Calculations on KMgAs [P4/nmm, tetragonal] with PET-MAD-S 1.6 (machine-learned potential) yield a V/N of 27 A^3/atom.
With r²SCAN, we obtain for Ta2TiC3 [I4/mmm] a V/N of 11 A^3/atom.
In the lab, KNbO3 (P4mm) at ambient pressure shows a volume of 12.98 Å³/atom (diffraction). Calculations on rhombohedral potassium metaniobate [R3m, rhombohedral] (under an applied pressure of 2 GPa) with r²SCAN+rVV10 yield a V/N of 13 A^3/atom.
Measurements on CuAlO2 (R-3m) at ambient pressure find a volume of 10.04 Å³/atom (diffraction). With PET-OMAD-S (machine-learned potential), we obtain for delafossite CuAlO2 [R-3m] (at 4 GPa) a V/N of 10 A^3/atom.
Calculations on ordered Mg0.5Zn0.5O [P4/mmm, tetragonal] (+2.4% equibiaxial strain in (110)) with PET-MAD-S 1.6 (machine-learned potential) yield a V/N of 10 A^3/atom.
Calculations on chalcopyrite copper aluminium ditelluride with GGA-PBE yield a V/N of 28 A^3/atom.
As measured, V3Si (Pm-3n) at ambient pressure has a volume of 13.15 Å³/atom (diffraction). Calculations on A15 trivanadium silicide (under an applied pressure of 12 GPa) with r²SCAN yield a V/N of 12 A^3/atom.
Experiment gives Al4C3 (R-3m) at ambient pressure a volume of 11.42 Å³/atom (diffraction). With GGA-PBEsol, we obtain for rhombohedral Al4C3 [R-3m] (at 16 GPa) a V/N of 11 A^3/atom.